Q: What does LAK give for Cs₂Zn₃SiP₄ (C222)?
A: The volume per atom is 25 Å³/atom.

Q: What does HSE06 give for orthorhombic GdScO₃?
A: The volume per atom is 12 Å³/atom.
In experiments on it, the volume is 12.47 Å³/atom (diffraction).

Task: estimate the r2SCAN result for Sr2LuOsO6 (P21/c).
Answer: volume per atom 13 Å³/atom

Q: What does HSE06 give for orthorhombic CaVO3 (Pnma)?
A: The volume per atom is 11 Å³/atom.

Q: What does r2SCAN give for HgZnO₂ (R3̄m)?
A: The volume per atom is 13 Å³/atom.

Q: What does r2SCAN give for Zr₃Te₂ (I4/mmm)?
A: The volume per atom is 27 Å³/atom.

Task: estimate the r2SCAN result for BeSiP₂ (I4̄2d).
Answer: volume per atom 17 Å³/atom

Q: What does HSE06+D3 give for churchite-(Y) (YPO₄·2H₂O)?
A: The volume per atom is 9 Å³/atom.